formula & symmetry & case & measured & method & remark & result \\
\hline
orthorhombic Si6WZr2 & C222 & - & - & PET-OMat-S (machine-learned potential) & - & formation energy from the elements -0.43 eV/atom \\
rhombohedral F6GeHg & R-3 & - & - & PET-MAD-S 1.6 (machine-learned potential) & - & atomic volume 13.4 Å^3/atom \\
orthorhombic N4Ru3W & Pmm2 & - & - & DFT (r2SCAN) & - & mass per unit volume 11.10 g/cm³; mean nearest-neighbour distance 2.073 Å; cell length a 2.744 Å; lattice parameter b 5.856 Å; lattice parameter c 5.054 Å; mean Ru-site bond distance (CN = 6) 2.264 Å \\
monoclinic CNNb2Zr2 & P2/m & - & - & hybrid DFT (HSE06) & - & atomic volume 14.9 Å^3/atom \\
tetragonal Cd2Cl2F4InTl & I4mm & pressurized to 1 GPa & - & DFT (r2SCAN) & - & computed direct band gap 2.736 eV \\
trigonal GeMgO6Sc2 & P-3m1 & (0001) plane strained biaxially by +1.6% & - & SevenNet-l3i5 (machine-learned potential) & - & atomic volume 12.7 Å^3/atom \\
In5P4Sb & Cm & +3% uniaxial strain along [100] & - & r2SCAN+D3(BJ)+SOC & - & computed direct band gap 0.211 eV \\
LuSi2NbO8 & I-4m2 & - & - & DFT (r2SCAN) & - & bulk modulus 221 GPa \\
hexagonal MgRhZn & P-62m & - & - & DFT (PBEsol) & - & C33 137.2 GPa; C44 36.41 GPa; Voigt-Reuss-Hill Poisson ratio ν_VRH 0.393; speed of sound (longitudinal, polycrystalline) 4.644 km/s; transverse elastic wave velocity in the polycrystal 1.948 km/s; elastic Debye temperature θD 261.8 K \\
orthorhombic AlMn2Si & Immm & - & - & DFT (PBEsol) & - & magnetization M 0.98 μ_B/atom \\
NbPt3 & P4/mmm & on the lattice of MoPt3 & - & DFT (r2SCAN) & - & near-Fermi-level density of states (DOS, window half-width ≈ 0.2 eV) 0.726 states/eV per atom; average band velocity magnitude at EF 5.994 10⁵ m/s; free-carrier plasma energy averaged over all directions 7.391 eV; Drude plasma frequency for light polarized in the basal plane 8.326 eV; c-axis Drude plasma frequency 5.025 eV; direction-averaged ρλ 6.230 10⁻¹⁶ Ω m² \\
trigonal As2In3Sb & P3m1 & - & - & DFT (r2SCAN) & - & cell length a 4.426 Å; lattice parameter c 10.86 Å; mass per unit volume 5.555 g/cm³; mean nearest-neighbour distance 2.674 Å \\
Ruddlesden-Popper Ba2O4Zr & I4/mmm & under uniaxial strain of +1% in the [100] direction & - & DD-RSH-CAM & - & computed E_gap 5.78 eV \\
tetragonal RhSnSr & P4/nmm & under uniaxial strain of +1% in the [110] direction & - & DFT (r2SCAN) & - & cell length a 4.566 Å; lattice parameter c 7.468 Å; mass per unit volume 6.597 g/cm³; mean nearest-neighbour distance 2.879 Å; minimum distance from Sr to its nearest neighbors 3.270 Å; maximum first-shell Sr–neighbour separation r_max 3.378 Å \\
cubic Ca2CuGa & Fm-3m & - & - & vdW-DF3-opt1 & - & lowest optical-branch frequency at the BZ center (negative for an imaginary mode) 73.20 cm^-1 \\
NbMoGe4 & C2/m & - & - & rev-vdW-DF2 & doubtful: it includes the strain energy of another functional's geometry & formation energy from the elements -0.16 eV/atom \\
PtRuAl2 & Fm-3m & - & - & hybrid DFT (HSE06) & - & near-Fermi-level density of states (DOS, window half-width ≈ 0.2 eV) 0.192 states/eV per atom; average band velocity magnitude at EF 5.842 10⁵ m/s \\
rhombohedral P2ScTi & R-3m & pressurized to 15 GPa & - & DFT (r2SCAN) & - & near-Fermi-level density of states (DOS, window half-width ≈ 0.2 eV) 0.443 states/eV per atom; average band velocity magnitude at EF 5.014 10⁵ m/s \\
trigonal HgPbS3Sn & P3m1 & - & - & WC & - & computed E_gap 0.00 eV \\
tetragonal CdLa2Mg & P4/mmm & - & - & PET-OMat-S (machine-learned potential) & - & GH 14.36 GPa; VRH Young's modulus 38.13 GPa; C11 43.39 GPa; C12 34.90 GPa; C13 33.91 GPa; C33 40.14 GPa \\
tetragonal AuCuZr2 & P4/mmm & - & - & DFT (PBEsol) & - & transverse elastic wave velocity in the polycrystal 1.444 km/s; elastic Debye temperature θD 186.0 K \\
CrPt5 & P-62m & - & - & DFT (PBEsol) & not the ground state & lowest optical-branch frequency at the BZ center (negative for an imaginary mode) 68.68 cm^-1 \\
orthorhombic Cu2HgS2SnTe2 & Fmm2 & - & - & MS-PBEl & - & computed E_gap 0.00 eV \\
cesium silver bismuth bromide double perovskite & - & - & Cs2AgBiBr6 (Fm-3m): smallest direct gap = 2.5 eV (film, optical absorption) & hybrid DFT (HSE06) & - & computed direct band gap 3.238 eV \\